{"formula": "alpha-lead(II) oxide", "sg": "P4/nmm, no. 129", "case": "substitutional Y on the Pb site (Y_{Pb}), 1 in 16", "xc": "r2SCAN+rVV10", "cell spin magnetic moment [Bohr magnetons]": 1, "maximum atom-resolved spin moment [Bohr magnetons]": 0.060}
{"formula": "orthorhombic SnYSi", "sg": "Fdd2, no. 43", "xc": "PET-OMAD-S (machine-learned potential)", "volume per atom [A^3/atom]": 23}
{"formula": "tetragonal OsK2RbO4", "sg": "I-4m2, no. 119", "xc": "WC", "maximum atom-resolved spin moment [Bohr magnetons]": 0.578}
{"formula": "monoclinic ordered In2S1.5Se1.5", "sg": "Pm, no. 6", "case": "substitutional Sn on the In site (Sn_{In}) (site 3 of 8), 1 in 16", "xc": "rVV10", "cell parameter a [angstrom]": 9.836, "length of lattice vector b [angstrom]": 3.961, "c [angstrom]": 13.75, "⟨dNN⟩ (dopant site, 6-fold coordination) [angstrom]": 2.747, "per-atom volume change ΔV/V0 [%]": 0.392}
{"formula": "trigonal MnLaSbO6", "sg": "P312, no. 149", "xc": "r2SCAN", "hole conductivity effective mass (directional harmonic mean) [mₑ]": 2.809, "maximum atom-resolved spin moment [Bohr magnetons]": 2.648}
{"formula": "monoclinic FeMnSi2", "sg": "P21, no. 4", "case": "neutral Si antisite on the Fe site (Si_{Fe}), 32-atom cell, from the pure elements", "xc": "PBEsol", "formation energy [eV]": 1.6}
{"formula": "TiFe4Zn", "sg": "F-43m", "case": "neutral Fe-on-Zn antisite, 24-atom cell, from the pure elements", "xc": "AM05", "remark": "doubtful: it includes the strain energy of another functional's geometry", "formation energy [eV]": 0.3}
{"formula": "(0 1 0)-oriented orthorhombic Al2InAsSb2 surface", "sg": "Imm2, no. 44", "case": "12.9 Å film", "xc": "r2SCAN", "E_surf [J/m²]": 0.6}
{"formula": "hexagonal In (indium)", "sg": "P63/m, no. 176", "case": "(10-10) surface, 10.1 Å film", "xc": "PBEsol", "workfunction [eV]": 4.0, "experimental value": "In (tetragonal, I4/mmm): work function 4.12 eV"}
{"formula": "monoclinic AlInS3", "sg": "C2/m, no. 12", "case": "nanosheet, 2 layers", "xc": "HISS+SOC", "theoretical direct band gap [eV]": 3.225}
{"formula": "(11-20)-oriented trigonal GaNiTlF6 surface", "sg": "P312, no. 149", "case": "5.2 Å film", "xc": "r2SCAN+rVV10", "electron affinity χ [eV]": 3.6}
{"formula": "(1 0 0)-oriented tetragonal Ga2Y2Mg surface", "sg": "P4/mbm, no. 127", "case": "14.6 Å film", "xc": "PET-OMAD-S (machine-learned potential)", "E_surf [J/m²]": 1.3}
{"formula": "MgAu4CuAl2", "sg": "R-3m", "case": "(10-10) surface, 5.1 Å film", "xc": "HSE12", "theoretical energy band gap [eV]": 0.0}
{"formula": "Sr4In8O15N", "sg": "Pm", "xc": "rev-vdW-DF2", "maximum atom-resolved spin moment [Bohr magnetons]": 0.520}
{"formula": "tetragonal Zn4Rh2Y", "sg": "P42/mnm, no. 136", "xc": "PBEsol", "heat of formation [eV per atom]": -0.4}
{"formula": "BaCo2Ge2", "sg": "I4/mmm", "case": "(100) surface, 9.9 Å film", "xc": "r2SCAN", "mean density of states in a window of roughly ±0.2 eV centred on EF [states/eV per atom]": 0.723}
{"formula": "(11-20)-oriented trigonal In2Cu2AgNi surface", "sg": "P3m1, no. 156", "case": "8.8 Å film", "xc": "optPBE-vdW", "workfunction [eV]": 4.5}
{"formula": "(1 1 0)-oriented tetragonal BiInPt2Ti2 surface", "sg": "I-42d, no. 122", "case": "8.8 Å film", "xc": "r2SCAN", "E_surf [J/m²]": 1.6}
{"formula": "cubic PtEuGe", "sg": "P213, no. 198", "xc": "r2SCAN", "volume per atom [A^3/atom]": 23, "experimental value": "volume 23.38 Å³/atom (diffraction)"}
{"formula": "tetragonal PdCoV2", "sg": "P4/mmm, no. 123", "xc": "SG4", "mean density of states in a window of roughly ±0.4 eV centred on EF [states/eV per atom]": 1.101}
{"formula": "hexagonal Zr2HfB6", "sg": "P6/mmm, no. 191", "case": "substitutional Ti on the Zr site (Ti_{Zr}), 1 in 12", "xc": "HSE06", "mean density of states in a window of roughly ±0.4 eV centred on EF [states/eV per atom]": 0.084}
{"formula": "(10-11)-oriented rhombohedral Al2Nb2Ti3 surface", "sg": "R-3m, no. 166", "case": "7.6 Å film", "xc": "r2SCAN", "mean density of states in a window of roughly ±0.2 eV centred on EF [states/eV per atom]": 1.248}
{"formula": "trigonal Al5GaAs2Sb4", "sg": "P3m1, no. 156", "case": "substitutional Si on the Ga site (Si_{Ga}), 1 in 4", "xc": "HSE06", "theoretical largest energy gap near the Fermi level [eV]": 0.720, "theoretical occupied-unoccupied gap [eV]": 0.000}
{"formula": "trigonal ordered GaP0.5Sb0.5", "sg": "P3m1, no. 156", "case": "substitutional S on the Sb site (S_{Sb}) (site 2 of 2), 1 in 8", "xc": "rev-vdW-DF2", "remark": "doubtful: it includes the strain energy of another functional's geometry", "energy of substitution [eV]": -0.6}
{"formula": "monoclinic ordered In0.25Ga0.75Se0.75S0.25", "sg": "Pm, no. 6", "case": "nanosheet, 2 layers", "xc": "TASK", "remark": "doubtful", "ionisation energy [eV]": 6.0}
{"formula": "tetragonal InSc2MgN", "sg": "P4/mmm, no. 123", "case": "neutral Sc monovacancy (V_{Sc}), 30-atom cell", "xc": "HSE12s", "mean density of states in a window of roughly ±0.4 eV centred on EF [states/eV per atom]": 0.257}
{"formula": "tetragonal Cu4Sc3Y", "sg": "P4/mmm, no. 123", "case": "substitutional Zr on the Sc site (Zr_{Sc}) (site 3 of 3), 1 in 12", "xc": "r2SCAN", "remark": "doubtful: the average over energy may be far from the value at the Fermi level itself, and can even change the other way", "mean density of states in a window of roughly ±0.4 eV centred on EF [states/eV per atom]": 0.707}
{"formula": "monoclinic Fe3Pt2Si2", "sg": "C2/m, no. 12", "xc": "r2SCAN+rVV10", "theoretical energy band gap [eV]": 0.0}
{"formula": "(0 1 0)-oriented monoclinic Sr4SbBr5 surface", "sg": "C2/m, no. 12", "case": "9.2 Å film", "xc": "PBEsol", "ionisation energy [eV]": 3.8}
{"formula": "ThGe", "sg": "Fm-3m", "case": "Ga substituting for Ge, 1 in 16", "xc": "r2SCAN", "energy of substitution [eV]": 1.3}
{"formula": "La4AgZn2Al", "sg": "C2/m", "xc": "PBEsol", "heat of formation [eV per atom]": -0.3}
{"formula": "(1 1 0)-oriented tetragonal Fe8Mn surface", "sg": "I4/mmm, no. 139", "case": "17.7 Å film", "xc": "MACE-MPA-0 (machine-learned potential)", "E_surf [J/m²]": 2.5}